First-principles data

Li9Bi2Sb (space group Immm)
functional: r2SCAN+D3(BJ)
atomic volume: 18 Å³/atom

InAl₃As₃Sb (space group Cm)
functional: DFT-r2SCAN
remark: doubtful: two programs disagree under PBEsol
atomic volume: 26 Å³/atom

hexagonal close-packed zirconium
functional: DFT-PBE
atomic volume: 23 Å³/atom
lab value: volume = 23.28 Å³/atom (diffraction)

rhombohedral YOF (space group R-3m)
functional: PET-OMAD-S (machine-learned potential)
atomic volume: 13 Å³/atom
lab value: volume = 13.10 Å³/atom (diffraction)

TaVO₄ (space group Cmmm)
functional: DFT-PBE
atomic volume: 11 Å³/atom

Hf₃W₃Sb₂ (space group R32)
functional: PET-OMAD-S (machine-learned potential)
atomic volume: 18 Å³/atom

hexagonal iron monogermanide (space group P6/mmm)
functional: CHGNet 0.3.0 (machine-learned potential)
atomic volume: 14 Å³/atom
lab value: FeGe (P213): volume = 12.89 Å³/atom (diffraction)

ordered Sn₀.₅Ge₀.₅ (space group P6₃mc)
functional: PBE+D3
atomic volume: 30 Å³/atom